Calculated properties

Pb3Si (R3m)
functional: PET-MAD-S 1.6 (machine-learned potential)
V/N: 36 Å³/atom

NiMnSb (I-4m2)
functional: MACE-MPA-0 (machine-learned potential)
remark: not the ground state
V/N: 17 Å³/atom
expt.: NiMnSb (F-43m): volume 17.16 Å³/atom (diffraction)

NbVHfN₃ (Imm2, orthorhombic), at 16 GPa
functional: PBEsol
V/N: 10 Å³/atom

HfVTi2O8 (Cmmm), +1.6% uniaxial strain along [100]
functional: SevenNet-0 (machine-learned potential)
V/N: 11 Å³/atom

InCu₂Ag (F4̄3m, cubic), at 6 GPa
functional: r2SCAN+SOC
V/N: 15 Å³/atom

tiemannite (HgSe), -1.2% biaxial strain in the (111) plane
functional: PET-MAD-S 1.6 (machine-learned potential)
V/N: 29 Å³/atom
expt.: unstrained HgSe (F-43m): volume 28.07 Å³/atom (diffraction)

Zn₄Mg₂SSe₅ (P3m1, trigonal), +0.8% biaxial strain in the (0001) plane
functional: LDA
V/N: 23 Å³/atom

HfZnF₆ (Fm3̄m, cubic), -3.6% biaxial strain in the (110) plane
functional: PET-OMat-S (machine-learned potential)
V/N: 16 Å³/atom

Mo₅WNb (Fmm2, orthorhombic), +0.8% uniaxial strain along [001]
functional: PBEsol
V/N: 16 Å³/atom

ZnSiN2 (P-6m2)
functional: PBE+D3(BJ)
V/N: 12 Å³/atom

CuAu-ordered AlGaN₂ (P4̄m2, tetragonal)
functional: SevenNet-0+D3(BJ) (machine-learned potential)
V/N: 11 Å³/atom

ZnMgO₂ (P3m1, trigonal), at 10 GPa
functional: PET-OMat-S (machine-learned potential)
V/N: 11 Å³/atom

L10 PtPd (P4/mmm, tetragonal)
functional: revPBE
V/N: 16 Å³/atom

MnHgS₂ (Cm, monoclinic)
functional: PET-OMat-S (machine-learned potential)
remark: doubtful
V/N: 24 Å³/atom

anatase TiO2 (I41/amd)
functional: PET-OMAD-S+D3(BJ) (machine-learned potential)
V/N: 11 Å³/atom
expt.: volume 11.35 Å³/atom (298 K, diffraction)

HfCuN₂ (P3m1, trigonal), -3% uniaxial strain along [0001]
functional: PET-MAD-S 1.6 (machine-learned potential)
V/N: 11 Å³/atom